{"compound": "orthorhombic TaNbO4", "space_group": "No. 65", "method": "r2SCAN", "shear modulus μ [GPa]": 107, "E-modulus [GPa]": 283}
{"compound": "rhombohedral Ta2Zn3Ga14Ge", "space_group": "No. 166", "method": "r2SCAN", "ΔE_f [eV per atom]": 0.1}
{"compound": "hexagonal PbHgO3", "space_group": "No. 194", "method": "r2SCAN", "volumetric mass density [g/cm³]": 6.93, "formation energy ΔE_cp relative to the most competing phases [meV per atom]": 275, "cohesive energy [eV per atom]": 2.79, "Fermi-level density of states [per eV per atom]": 0.10}
{"compound": "monoclinic Ti3Pt3GaGeSi", "space_group": "No. 8", "method": "r2SCAN", "volumetric mass density [g/cm³]": 9.54, "formation energy ΔE_cp relative to the most competing phases [meV per atom]": 42, "cohesive energy [eV per atom]": 5.65, "Fermi-level density of states [per eV per atom]": 0.77}
{"compound": "trigonal RbErHgCl6", "space_group": "No. 149", "method": "r2SCAN+rVV10", "volumetric mass density [g/cm³]": 3.89, "formation energy ΔE_cp relative to the most competing phases [meV per atom]": 46}
{"compound": "trigonal KAl2GeAs", "space_group": "No. 164", "method": "r2SCAN+rVV10", "shear modulus μ [GPa]": 32, "E-modulus [GPa]": 78}
{"compound": "TlCuS", "space_group": "P4/nmm", "method": "r2SCAN", "bulk modulus B_0 [GPa]": 26}
{"compound": "tetragonal K2Cu4O3", "space_group": "No. 119", "system": "temperature: 300, grain: 20", "method": "Boltzmann equation in PET-MAD, on a structure that the potential relaxed and DFT didn't", "κ_l,avg (grain size 20 nm, 300 K, MLIP-BTE) [W/m·K]": 0.58}
{"compound": "AlB2", "space_group": "Immm", "method": "r2SCAN", "net magnetic moment μ [Bohr magnetons per atom]": 0.0}
{"compound": "orthorhombic NaCu3O2", "space_group": "No. 72", "method": "r2SCAN", "volumetric mass density [g/cm³]": 5.35, "cohesive energy [eV per atom]": 3.85}
{"compound": "InO", "space_group": "P63/mmc", "system": "(11-20) surface", "method": "r2SCAN", "surface energy γ [J/m²]": 0.7}
{"compound": "spinel CoRh2S4", "system": "(100) facet", "method": "r2SCAN+rVV10", "IP [eV]": 5.4}
{"compound": "Mg2GeSe4", "space_group": "I-42m", "method": "r2SCAN, static, by perturbation theory", "maximum static SHG coefficient for parallel polarizations [pm/V]": 18.74, "powder average of the second-order non-linear coefficient d at zero frequency [pm/V]": 13.72}
{"compound": "W2P4TeSe3", "space_group": "Pm", "method": "HSE06", "calculated bandgap energy [eV]": 1.0}
{"compound": "monoclinic Ga4NbO8", "space_group": "No. 12", "method": "r2SCAN", "minimum optical vibrational frequency [cm^-1]": 100}
{"compound": "hexagonal Li2ScTiB6", "space_group": "No. 187", "method": "linear response in PBEsol", "dimensionless e-ph coupling constant": 0.38}
{"compound": "Na2InAlSn4", "space_group": "P21", "method": "HSE06", "calculated minimum direct band gap [eV]": 0.91}
{"compound": "tetragonal TlCd4O4", "space_group": "No. 87", "system": "(110) facet", "method": "PBEsol", "E_vac − E_F [eV]": 3.5}
{"compound": "orthorhombic Li2Pd2H3", "space_group": "No. 65", "method": "r2SCAN", "average volume per atom [Å³ per atom]": 9}
{"compound": "NiSn", "space_group": "P63/mmc", "method": "r2SCAN", "average volume per atom [Å³ per atom]": 17, "expt.": "volume 18.18 Å³/atom (diffraction)"}
{"compound": "tetragonal CaCuB3As", "space_group": "No. 139", "method": "HSE06", "calculated bandgap energy [eV]": 0.0}
{"compound": "tetragonal beryllium diphosphide", "space_group": "No. 88", "method": "DD-r2SCANH", "calculated bandgap energy [eV]": 1.7}
{"compound": "BaZn2P2", "space_group": "P-3m1", "system": "temperature: 300", "method": "Boltzmann equation in PET-MAD, on a structure that the potential relaxed and DFT didn't", "average lattice thermal conductivity at 300 K from the Boltzmann transport equation with a machine-learned potential [W/m·K]": 6.75, "κ_L along the highest-κ_L direction (BTE, MLIP, 300 K) [W/m·K]": 6.75, "phonon thermal conductivity κ_ph in the direction where it is lowest, from the Boltzmann equation with an ML potential at 300 K [W/m·K]": 6.75, "ratio of maximum to minimum directional lattice thermal conductivity at 300 K from the Boltzmann transport equation with a machine learning interatomic potential": 1.00, "directionally averaged lattice thermal conductivity κ_L of the isotopically pure crystal at 300 K from the phonon BTE with an ML potential [W/m·K]": 6.97, "mean relative phonon linewidth at 300 K (BTE, machine-learning potential) [%]": 2.02}
{"compound": "rhombohedral KMgBr3", "space_group": "No. 148", "method": "r2SCAN+rVV10", "net magnetic moment μ [Bohr magnetons per atom]": 0.0}